Ge5STe4 (space group Cm), +2.4% biaxial strain in the (001) plane, other dimensions held | GLLB-SC | CBM effective mass: 0.26 m0
SrTiO₃ (space group R3m) | DFT-PBE | calculated minimum direct band gap: 2.629 eV [experiment: SrTiO3 (Pm-3m): smallest direct gap = 3.74 eV (photoelectrolysis quantum efficiency)]
Ti₃AlSi₂ (space group P6₃/mmc) | PBE+SOC | calculated electronic band gap: 0.00 eV
NaV₂O₅ (space group Pmmn), input structure: Pmmn, No. 59 | DFT-PBE (remark: doubtful: it includes the strain energy of another functional's geometry) | ΔEf: -2.34 eV atom⁻¹
Ti₂HfMoC₄ (space group P2/m) | PET-OMat-S (machine-learned potential) | ΔEf: -0.69 eV atom⁻¹
ordered W₀.₅Mo₀.₅S₂ (space group R3m), +1.2% (0001) biaxial strain | GFN1-xTB (tight binding) | CBM effective mass: 0.81 m0
HfSiC₂ (space group P6₃mc), -0.8% (0001) biaxial strain | HSE06@PBE | calculated minimum direct band gap: 1.866 eV
ZrSe₂ (space group P4₂/nmc) | PET-OMat-S (machine-learned potential) (remark: doubtful: it includes the strain energy of another functional's geometry) | ΔEf: -1.07 eV atom⁻¹
ZrTiNi2Si4 (space group Pm), +3% biaxial strain in the (010) plane | rSCAN | calculated electronic band gap: 0.00 eV
ordered CdSe₀.₅Te₀.₅ (space group R3m), +2% (0001) biaxial strain | DFT-PBEsol | energy relative to the unstrained structure: 5.402 meV atom⁻¹ | average in-plane stress (tensile positive): 1.488 GPa
ferroselite (FeSe₂) | PET-OMat-S (machine-learned potential) (remark: without LO-TO splitting) | highest phonon wavenumber at q = 0 (without LO–TO splitting): 304 cm-1
ZrWMo₂Se₂Te₆ (space group Pm), external pressure of 4 GPa | rev-vdW-DF2 | density of states within about 0.4 eV of the Fermi energy: 0.435 states/eV per atom
SrCu₂B₂O₆ (space group I4/mcm) | MACE-MPA-0 (machine-learned potential) (remark: not the ground state) | cell volume per atom: 13.0 A^3/atom [experiment: volume = 12.25 Å³/atom (diffraction)]
BAlN₂ (space group P3m1) | DFT-HSE06 | calculated minimum direct band gap: 6.505 eV
Mg2SnBr6, sheet, +1.5% biaxial strain in its plane | DFT (LDA) | E_vac − E_VBM: 6.77 eV
MoSeTe (space group P-6m2) | r2SCAN+rVV10 (remark: doubtful: it includes the strain energy of another functional's geometry) | ΔEf: -0.49 eV atom⁻¹